First-principles data

Formula & Space group & Case & Theory & Volume [Å³ per atom] & measured \\
\hline
hexagonal platinum monogermanide & P6_3mc, #186 & - & DFT-PBEsol & 16.9 & PtGe (Pnma): volume = 16.14 Å³/atom (diffraction) \\
aluminum nitride & - & - & DFT-PBEsol & 10.5 & volume = 10.43 Å³/atom (diffraction) \\
LiScS2 & R-3m & - & DFT (r2SCAN) & 18.0 & - \\
LiMgAs & F-43m & - & SCAN & 19.4 & - \\
tetragonal Cu2CaSi2 & I4/mmm, #139 & - & DFT-PBEsol & 15.8 & volume = 16.32 Å³/atom (diffraction) \\
tetragonal palladium oxide & P4_2/mmc, #131 & - & DFT-PBEsol & 12.4 & volume = 12.23 Å³/atom (diffraction) \\
trigonal SnAg3 & P-3m1, #164 & - & DFT-PBEsol & 18.8 & SnAg3 (Pmmn): volume = 18.49 Å³/atom (diffraction) \\
tetragonal AlBN2 & P-4m2, #115 & - & MACE-MPA-0 (machine-learned potential) & 8.1 & - \\
cubic PbMg8Si3 & Pm-3m, #221 & - & DFT-PBEsol & 22.3 & - \\
gallium nitride & - & [0001] axis strained uniaxially by -3% & r2SCAN+D3(BJ) & 11.4 & unstrained GaN (P63mc): volume = 11.52 Å³/atom (diffraction) \\
Mg3As2 & C2/m & - & DFT-PBEsol & 21.0 & Mg3As2 (Pn-3m): volume = 22.70 Å³/atom (diffraction) \\
rhombohedral MoV2B6 & R-3m, #166 & - & PET-OMAD-S (machine-learned potential) & 8.0 & - \\
gallium arsenide & - & - & GFN1-xTB (tight binding) & 24.1 & volume = 22.59 Å³/atom (diffraction) \\
cubic Al2AuCo & Fm-3m, #225 & - & PET-OMat-S (machine-learned potential) & 14.1 & - \\
cubic CdTi3N & Pm-3m, #221 & - & PET-OMat-S (machine-learned potential) & 14.7 & - \\
NaCl-type scandium monosulfide & - & biaxial ε∥ = +2%, (111) plane & DFT (r2SCAN) & 18.0 & unstrained ScS (Fm-3m): volume = 17.23 Å³/atom (diffraction) \\
face-centered cubic titanium & - & - & SevenNet-l3i5 (machine-learned potential) & 17.3 & Ti (P63/mmc): volume = 17.66 Å³/atom (diffraction) \\
trigonal Cd2BaP2 & P-3m1, #164 & - & DFT (LDA) & 24.1 & - \\
cubic PbAu3 & Pm-3m, #221 & - & PET-OMAD-S (machine-learned potential) & 19.6 & - \\
rhombohedral BiRbS2 & R-3m, #166 & - & DFT-PBEsol & 28.0 & - \\
hexagonal TiWC2 & P-6m2, #187 & - & SevenNet-0 (machine-learned potential) & 10.6 & - \\
trigonal magnesium germanium arsenide & P3m1, #156 & - & SCAN & 25.1 & - \\
NaNCO & R3m & - & DFT-PBEsol & 14.2 & volume = 13.93 Å³/atom (diffraction) \\
zinc selenide & - & - & DFT-PBEsol & 22.4 & volume = 22.76 Å³/atom (diffraction) \\